According to GGA-PBE, Pb2InCsF6 (R3) (remark: doubtful) has a directionally averaged hole effective mass (harmonic mean) of 6.364 m₀. According to GGA-PBE, a two-dimensional structure of HfSe2 (-0.5% in-plane biaxial strain) has an electron affinity (EA) of 5.55 eV. According to optB88-vdW, TaZr2 (P3m1) has a volume per atom of 21.0 A^3/atom. According to PBE+U, Zn8Mn4Gd (I4/mmm) has an E_f of -0.02 eV/atom. At the PET-MAD-S 1.6 (machine-learned potential) level, NiCoSi4 (P4/mmm) ((001) in-plane biaxial strain of -2%) shows a lowest Γ-point phonon frequency excluding acoustic modes (imaginary reported as negative) of 211.6 1/cm. At the LDA level, BiCo2CuO4 (C2/m) (P = 15 GPa) shows a volume per atom of 10.2 A^3/atom. According to GGA-PBEsol, WHfO5 (Cm) ((100) in-plane biaxial strain of +0.5%) has an E_strained − E_unstrained of 0.514 meV atom⁻¹ and an average in-plane stress (σxx + σyy)/2 (tensile > 0) of 1.391 GPa. At the SevenNet-l3i5+D3(BJ) (machine-learned potential) level, SrCaZr2O6 (Imm2) shows an E_f of -3.32 eV/atom. According to r²SCAN, NbTaN2 (Cm) ((010) in-plane biaxial strain of -3%) has a volume per atom of 12.7 A^3/atom. At the HSE06@PBE level, CuPt-ordered AlGaAs2 (R3m) (+1.5% uniaxial strain parallel to [1-100]) shows a theoretical minimum direct band gap of 1.191 eV. At the r²SCAN level, a two-dimensional structure of TiSSe shows a N(E) within ~0.2 eV of EF of 0.128 states/eV per atom. According to GGA-PBE, Pt2CoHfSi4 (Pm) has a N(E) within ~0.2 eV of EF of 0.423 states/eV per atom. According to LDA, TiVO4 (Cmmm) (-1.2% biaxial strain in the (100) plane) has a theoretical band gap of 0.00 eV. At the r²SCAN level, MnP-type NiSi (Pnma) (-2.4% biaxial strain in the (010) plane) shows a N(E) within ~0.2 eV of EF of 0.226 states/eV per atom. According to SevenNet-0 (machine-learned potential), szomolnokite (H2FeSO5) (C2/c) (+2.25% shear strain between [100] and [010]) (remark: not the ground state) has an E_strained − E_unstrained of 0.395 meV atom⁻¹ and a tangential stress of 0.530 GPa. According to LDA, Mn2La2O3Se2 (I4/mmm) has a maximum local spin moment of 4.480 μB. Experiment gives Mn2La2O3Se2 (I4/mmm) an ordered moment of 4.223 μB (for Mn, 12 K, time-of-flight neutron powder diffraction). At the vdW-DF level, Hf2ZrCr2N5 (I4/mmm) shows a N(E) within ~0.2 eV of EF of 0.353 states/eV per atom, a near-EF spin polarization of 19.29 % and a maximum local spin moment of 2.747 μB. At the GGA-PBEsol level, ZrHfN (Cmmm) (-1% uniaxial strain parallel to [010]) (remark: without LO-TO splitting) shows a maximum zone-center phonon frequency (no LO-TO splitting) of 576 1/cm. According to GGA-PBEsol, Y3GaAl4O12 (R3) has a me* of 0.50 m₀. At the PBE+D3(BJ) level, skippenite (Bi2Se2Te) (R-3m) (+0.8% uniaxial strain parallel to [11-20]) shows a density of 7.818 g/cc, an avg. NN distance rNN of 2.945 Å, a shortest center-to-vertex distance in the Bi coordination polyhedron of 2.876 Å and a first-shell Bi bond distance (max.) of 3.224 Å. Experiment gives unstrained Bi2Se2Te (skippenite, R-3m) a density of 7.94 g/cm³ (calculated from X-ray cell). According to GGA-PBE, B1 SiC has a volume per atom of 8.4 A^3/atom. Measurements on SiC (R3m) find a volume of 10.33 Å³/atom (diffraction). At the PW91 level, Al3Sc2YN6 (Cm) shows a theoretical minimum direct band gap of 1.281 eV. At the TPSS level, AlHf2Be2Sb (P-6m2) ((0001) in-plane biaxial strain of +1.6%) shows a N(E) within ~0.2 eV of EF of 0.198 states/eV per atom. At the GGA-PBEsol level, AlLaS3 (I-4m2) shows a density of 3.428 g/cc, an avg. NN distance rNN of 2.508 Å, a lattice parameter a of 3.962 Å, a length of lattice vector c of 16.18 Å and a mean radius of the first coordination shell around the sulfur site of 2.557 Å. At the LDA level, HfSSe (P3m1) shows an E_f of -1.60 eV/atom. According to GGA-PBE, AlInO3 (Imma) has a first-shell O bond distance (max.) of 2.069 Å. According to GGA-PBE, PbSi2 (C2/m) has a density of 5.503 g/cc, an avg. NN distance rNN of 2.469 Å, a lattice parameter a of 13.87 Å, a unit cell dimension b of 4.195 Å, a length of lattice vector c of 6.034 Å and a β (conventional cell) of 115.1 degrees. At the GGA-PBEsol level, Al2Ga2CdMgO8 (Imm2) (-1% uniaxial strain parallel to [100]) shows a volume per atom of 10.5 A^3/atom. At the MACE-MPA-0 (machine-learned potential) level, CuZn3SbO6 (R-3c) shows an E_f of -1.22 eV/atom. At the GGA-PBEsol level, gamma-AlTi shows an E_f of -0.42 eV/atom. Experiment gives it a formation enthalpy of -72.7 kJ/mol. According to GGA-PBE, TiHfSe4 (I41/amd) has a volume per atom of 26.2 A^3/atom. According to GGA-PBE, Co2Ir2P (Ccc2) has a maximum local spin moment of 1.350 μB.